Computed values

* CaCo2P2 (space group I4/mmm): HSE06 density of states within about 0.2 eV of the Fermi level 0.285 states/eV per atom, spin polarisation near the Fermi level 11.30 %, largest spin moment on one atom 0.882 μB [experiment: ordered moment = 0.35 μB (single crystal, for Co, 4.2 K, zero-field 59Co NMR)]
* YPt5 (space group Cm): PBEsol mean distance from the Y site to its 16 nearest neighbours 3.110 Å
* AgGaS2 (space group P3m1), +1.5% uniaxial strain along [11-20]: r2SCAN volume 19.0 Å³/atom [experiment: unstrained AgGaS2 (I-42d): volume = 21.15 Å³/atom (diffraction)]
* SrCu2S2 (space group I4/mmm): r2SCAN hole mass (harmonic mean over directions) 1.537 m_e, shear modulus (Hill average) 28.93 GPa, Young's modulus (Hill average) 77.14 GPa, elastic constant C11 151.1 GPa, elastic constant C12 27.94 GPa
* Al5MoRh4 (space group P4/mmm), on the lattice of Ti5MoRh4: PBEsol+DMFT largest lasting moment of a d shell in the paramagnet 0.647 μB, largest instantaneous moment of a d shell 1.907 μB, mass enhancement of the quasiparticles 1.359
* ZrVSe4 (space group P2/m): r2SCAN+rVV10 volume 23.0 Å³/atom
* TiTaIrNi5 (space group Pmm2), (010)-plane biaxial strain: -1.5%, cell clamped out of plane: r2SCAN (remark: doubtful: the average over energy may be far from the value at the Fermi level itself, and can even change the other way) density of states within about 0.2 eV of the Fermi level 0.293 states/eV per atom
* Cu4PbGeS4Se2 (space group Cm): PBEsol formation energy -0.27 eV/atom
* MnCoTiSi2 (space group I-4m2): SOGGA density of states within about 0.2 eV of the Fermi level 0.944 states/eV per atom, spin polarisation near the Fermi level -44.26 %, largest spin moment on one atom 1.888 μB
* RaSiCl6 (space group R-3): M05 theoretical smallest direct gap 5.362 eV
* CrMnSe4 (space group C2/m): r2SCAN+rVV10 density of states within about 0.2 eV of the Fermi level 0.326 states/eV per atom, spin polarisation near the Fermi level 48.76 %, shear modulus (Hill average) 20.92 GPa, Young's modulus (Hill average) 54.17 GPa, largest spin moment on one atom 3.352 μB, Poisson's ratio (Hill average) 0.294
* TaCoAg2Al4 (space group P4/mmm): MACE-MPA-0 (machine-learned potential) volume 15.4 Å³/atom
* BeMn3Te4 (space group P-4m2), +2.25% uniaxial strain along [110], other dimensions held: PBEsol hole mass (harmonic mean over directions) 0.830 m_e, largest spin moment on one atom 4.116 μB, energy relative to the unstrained cell 2.301 meV/atom, uniaxial stress, positive in tension 1.252 GPa
* Ti2ZnGa3 (space group Cmmm), -0.5% uniaxial strain parallel to [100]: MACE-MPA-0 (machine-learned potential) energy relative to the unstrained cell 0.154 meV/atom, uniaxial stress, positive in tension -0.635 GPa
* HfPd2Cu (space group I4/mmm): PET-MAD-S 1.6 (machine-learned potential) (remark: without LO-TO splitting) highest zone-center phonon 196 cm-1
* Fe7Pd9 (space group I4/mmm), +1% biaxial strain in the (110) plane, other dimensions held: HSE06 (remark: not the ground state) density of states within about 0.4 eV of the Fermi level 0.198 states/eV per atom, spin polarisation near the Fermi level 8.87 %, largest spin moment on one atom 3.567 μB
* KScO2 (space group P6_3/mmc), at 10 GPa: PET-OMat-S (machine-learned potential) bulk modulus 139 GPa
* HfCrNb2C4 (space group C2/m): PBEsol mean distance from the Hf site to its 6 nearest neighbours 2.238 Å
* post-perovskite Al2O3, at 3 GPa: HSE06 volume 8.0 Å³/atom [experiment: Al2O3 (R-3c) at ambient pressure: volume = 8.50 Å³/atom (diffraction)]
* Ti2V2C3 (space group R3m), at 6 GPa: PBEsol volume 10.1 Å³/atom
* Ca3Al3Sn2SbO14 (space group P321): PBEsol electron effective mass 0.39 m_e
* CoAgCu2 (space group Pmm2): EAM (force field) bulk modulus 124 GPa
* K2SrZn2Se3S (space group P1), P1 order with 44% unlike pairs: SevenNet-0 (machine-learned potential) transverse speed of sound in a polycrystal 1.654 km/s, elastic Debye temperature 180.0 K
* TiCr2VC2 (space group P6_3/mmc): PBEsol (remark: doubtful) magnetic moment 0.05 μB/atom
* Zn2SnSe4 (space group I-4): PBEsol hole mass (harmonic mean over directions) 0.207 m_e
* MoN (space group P63/mmc): PBEsol volume 9.8 Å³/atom [experiment: MoN (P63mc): volume = 10.01 Å³/atom (diffraction)]
* InSnS3 (space group C2/m), in the InGeS3 lattice: evGW0@r2SCAN theoretical band gap 1.98 eV
* EuCoZn3 (space group Pm-3m), at 15 GPa: r2SCAN magnetic moment 1.33 μB/atom
* GeBi2Te4 (space group R-3m), +1% biaxial strain in the (10-10) plane: TASK (remark: doubtful) hole mass (harmonic mean over directions) 0.231 m_e
* Fe12Ga2SiGe (space group I4/mmm), FM ordering: optPBE-vdW (remark: doubtful: it includes the strain energy of another functional's geometry) formation energy -0.12 eV/atom
* LaMnSbO6 (space group P312), at 9 GPa: PBEsol+U electron effective mass 1.72 m_e
* Ca2Ir4InGe3 (space group P-4m2), -3.6% uniaxial strain parallel to [001]: MACE-MPA-0 (machine-learned potential) volume 19.0 Å³/atom